First-principles data

L12 AuCu3 by GGA-PBEsol => mean atomic volume 12.8 Å3/atom; vs lab value: volume 13.08 Å³/atom (diffraction)